AlLu<sub>3</sub>O<sub>6</sub> (R-3), Al<sub>Lu</sub><sup>0</sup> center, 40-atom supercell | SOGGA | calculated widest gap near the Fermi level 3.929 eV | calculated gap between filled and empty levels 3.929 eV
Cl<sub>4</sub>CsK<sub>2</sub>Rb (P2/m), V<sub>Cl</sub><sup>0</sup> center (next to 1 Cs, 3 K and 2 Rb), 32-atom supercell | r2SCAN+D3(BJ)-ATM | calculated widest gap near the Fermi level 4.399 eV | calculated gap between filled and empty levels 0.587 eV
Ba2InGaO5 (Ima2) | optB86b-vdW | calculated widest gap near the Fermi level 1.617 eV | calculated gap between filled and empty levels 1.617 eV
Ag<sub>2</sub>Al<sub>2</sub>S<sub>3</sub>Te (C2), Se<sub>S</sub> center (site 2 of 2), with 16.7% selenium | HSE06 | calculated widest gap near the Fermi level 2.497 eV | calculated gap between filled and empty levels 2.497 eV
K<sub>2</sub>O<sub>6</sub>SnTe (R3), V<sub>K</sub><sup>0</sup> center (site 2 of 2), 40-atom supercell | HSE06 | calculated widest gap near the Fermi level 4.049 eV | calculated gap between filled and empty levels 0.000 eV | net spin moment of the cell 1 μB | largest spin moment on one atom 0.113 μB
Fr2NaRhF6 (Fm-3m) | HSE06 | calculated widest gap near the Fermi level 4.352 eV | calculated gap between filled and empty levels 4.352 eV
ordered Cd<sub>0.625</sub>Zn<sub>0.375</sub>Se (Cm), V<sub>Cd</sub><sup>0</sup> center (site 4 of 5), 32-atom supercell | LDA | calculated widest gap near the Fermi level 0.595 eV | calculated gap between filled and empty levels 0.000 eV
F<sub>3</sub>Ge<sub>3</sub>O<sub>4</sub>P (P1), S<sub>O</sub> center (site 3 of 4), with 12.5% sulfur | HSE06 | calculated widest gap near the Fermi level 4.687 eV | calculated gap between filled and empty levels 4.687 eV
ZrS2 (C2/m), neutral Zr vacancy (site 1 of 2), 36-atom cell | HSE06 | calculated widest gap near the Fermi level 2.037 eV | calculated gap between filled and empty levels 2.037 eV [lab value: undoped ZrS2 (P-3m1): band gap = 1.78 eV (single crystal, optical absorption)]
orthorhombic magnesium silicon nitride, Se<sub>Si</sub> center, substituted fraction x = 1/8 | HISS | calculated widest gap near the Fermi level 3.904 eV | calculated gap between filled and empty levels 3.904 eV [lab value: undoped MgSiN2 (Pna21): band gap = 5.6 eV (X-ray emission and absorption)]
ZnGaAlS4 (I-4), Tl substituting for Zn, 1 in 5 | DD-PBE0 | calculated widest gap near the Fermi level 1.634 eV | calculated gap between filled and empty levels 1.182 eV | net spin moment of the cell 1 μB | largest spin moment on one atom 0.247 μB
Br<sub>6</sub>CdSbTl (P312), H<sub>i</sub><sup>0</sup> center, 27-atom supercell | HSE06 | calculated widest gap near the Fermi level 1.835 eV | calculated gap between filled and empty levels 1.835 eV | net spin moment of the cell 1 μB | largest spin moment on one atom 0.467 μB
γ-magnesium orthogermanate, Fe<sub>Mg</sub> center, substituted fraction x = 1/16 | PBE0 | calculated widest gap near the Fermi level 3.437 eV | calculated gap between filled and empty levels 3.437 eV | net spin moment of the cell 4 μB | largest spin moment on one atom 3.588 μB [lab value: Mg2GeO4 (spinel, Fd-3m): optical gap = 5.1 eV (film, spectroscopic ellipsometry)]
Ga<sub>6</sub>SSe<sub>2</sub>Te<sub>3</sub> (Cm), S<sub>Se</sub><sup>0</sup> center (site 1 of 2), 36-atom supercell | r2SCAN+D3(BJ) | calculated widest gap near the Fermi level 1.017 eV | calculated gap between filled and empty levels 1.017 eV
Cu<sub>3</sub>LiTe<sub>4</sub>Ti (P-43m), V<sub>Cu</sub><sup>0</sup> center, 36-atom supercell | HSE06 | calculated widest gap near the Fermi level 1.677 eV | calculated gap between filled and empty levels 0.000 eV [lab value: undoped Cu3LiTe4Ti (P-43m): band gap = 1.34 eV (powder, diffuse reflectance)]
HgS<sub>2</sub>SeZn<sub>2</sub> (R3m), P<sub>S</sub> center (next to 4 Zn), substituted fraction x = 1/8 | r2SCAN (remark: doubtful: the moment doesn't fit the electron count, so bands are partly filled on this k-mesh) | calculated widest gap near the Fermi level 0.719 eV | calculated gap between filled and empty levels 0.000 eV
Ba<sub>5</sub>Nb<sub>4</sub>O<sub>15</sub> (P-3m1), Au<sub>Nb</sub> center (6-fold site), substituted fraction x = 1/4 | HSE06 | calculated widest gap near the Fermi level 3.124 eV | calculated gap between filled and empty levels 3.124 eV [lab value: undoped Ba5Nb4O15 (P-3m1): band gap = 3.59 eV (powder, UV-vis diffuse reflectance)]
ordered Ga<sub>0.75</sub>Al<sub>0.25</sub>P (I-42m), In<sub>Ga</sub> center (site 2 of 2), substituted fraction x = 1/15 | r2SCAN | calculated widest gap near the Fermi level 1.896 eV | calculated gap between filled and empty levels 1.896 eV
F<sub>6</sub>SnSr (Fm-3m), Ga<sub>Sn</sub> center, substituted fraction x = 1/4 | r2SCAN | calculated widest gap near the Fermi level 6.369 eV | calculated gap between filled and empty levels 0.000 eV
ullmannite-type IrSbSe (P2<sub>1</sub>3), Sn<sub>Sb</sub> center, substituted fraction x = 1/8 | LAK | calculated widest gap near the Fermi level 1.454 eV | calculated gap between filled and empty levels 0.000 eV
As<sub>5</sub>Ga<sub>4</sub>In<sub>2</sub>P (P3m1), As<sub>Ga</sub><sup>0</sup> center (site 3 of 4), 36-atom supercell | DD-r2SCANH (remark: doubtful) | calculated widest gap near the Fermi level 0.458 eV
copper titanate (CuTiO<sub>3</sub>) (P-1) | PBEsol (remark: doubtful) | calculated widest gap near the Fermi level 1.210 eV
α-MoO3 (Pnma), Mn substituting for Mo, 25% Mn | HSE06 | calculated widest gap near the Fermi level 1.594 eV | calculated gap between filled and empty levels 1.594 eV | net spin moment of the cell 1 μB | largest spin moment on one atom 1.241 μB [lab value: undoped MoO3 (Pnma): band gap = 2.8 eV (powder, diffuse reflectance)]
WMo3S3Se5 (Cm) | GFN1-xTB (tight binding) (remark: doubtful: it relaxed to a cell whose proportions differ from the given one's by over 8%) | calculated widest gap near the Fermi level 1.199 eV | calculated gap between filled and empty levels 1.199 eV
gallium(II) sulfide (GaS) (R-3m) | HSE06+D3 | calculated widest gap near the Fermi level 2.579 eV | calculated gap between filled and empty levels 2.579 eV [lab value: GaS (3-layer polytype, R-3m): band gap = 2.55 eV (film, room-temperature photoluminescence)]
rubidium metaphosphate (RbPO<sub>3</sub>) (P2<sub>1</sub>/c), Cs<sub>Rb</sub> center, substituted fraction x = 1/8 | HSE06 | calculated widest gap near the Fermi level 6.974 eV | calculated gap between filled and empty levels 6.974 eV
ZnC<sub>4</sub>H<sub>4</sub>O<sub>4</sub> (C2) | PBE0 | calculated widest gap near the Fermi level 7.742 eV | calculated gap between filled and empty levels 7.742 eV
bismuth(III) selenide (Bi<sub>2</sub>Se<sub>3</sub>) (P-1) | mBJ | calculated widest gap near the Fermi level 1.460 eV | calculated gap between filled and empty levels 1.460 eV [lab value: Bi2Se3 (tetradymite, R-3m): band gap = 0.27 eV (298 K)]
Cd<sub>2</sub>MgSe<sub>4</sub>Zn (Pm) | HSE06 | calculated widest gap near the Fermi level 2.045 eV | calculated gap between filled and empty levels 2.045 eV
Ag<sub>2</sub>HgS<sub>3</sub>SnTe (Cm), V<sub>Sn</sub><sup>0</sup> center, 32-atom supercell | r2SCAN | calculated widest gap near the Fermi level 0.419 eV | calculated gap between filled and empty levels 0.419 eV
In<sub>6</sub>O<sub>12</sub>Te (R-3) | DD-RSH-CAM | calculated widest gap near the Fermi level 3.759 eV | calculated gap between filled and empty levels 3.759 eV
AgAlSTe (I212121), Se substituting for Te, 1 in 8 | DD-r2SCANH | calculated widest gap near the Fermi level 2.219 eV | calculated gap between filled and empty levels 2.219 eV